trigonal Pr2GeBrCl (P3m1) was studied in r2SCAN+rVV10, where its volume per atom equals 30 Å³/atom. Within DFT-r2SCAN, Hf4CuAlN2 (P-6m2) is found to have a volume per atom of 15 Å³/atom. Within r2SCAN+rVV10, monoclinic Ac2PmTl3S6 (C2/m) is found to have a volume per atom of 30 Å³/atom. Within DFT-r2SCAN, NbVSnC (P-3m1) is found to have a volume per atom of 15 Å³/atom. triclinic C13H20ClGaN2O2 (P-1) was studied in r2SCAN+rVV10, where its volume per atom equals 9 Å³/atom. monoclinic Ni(CH3O2N2)2·2H2O (C2/c) was studied in r2SCAN+U+rVV10, where its volume per atom equals 8 Å³/atom. Within r2SCAN+U, FeHfF6 (Immm) is found to have a volume per atom of 17 Å³/atom. Within r2SCAN+U, rhombohedral Re2NiRa4O12 (R-3m) is found to have a volume per atom of 15 Å³/atom. Within r2SCAN+rVV10, BaCu2InSe4 (I-42m) is found to have a volume per atom of 25 Å³/atom. monoclinic TiCrCa2O6 (P21/c) was studied in r2SCAN+U, where its volume per atom equals 11 Å³/atom. Within r2SCAN+rVV10, orthorhombic MnHg3S4 (Pmn21) is found to have a volume per atom of 24 Å³/atom. monoclinic Cu3Pb2B4O11 (P2/c) was studied in DFT-r2SCAN, where its volume per atom equals 12 Å³/atom. Experiment gives it a volume of 11.62 Å³/atom (153 K, diffraction).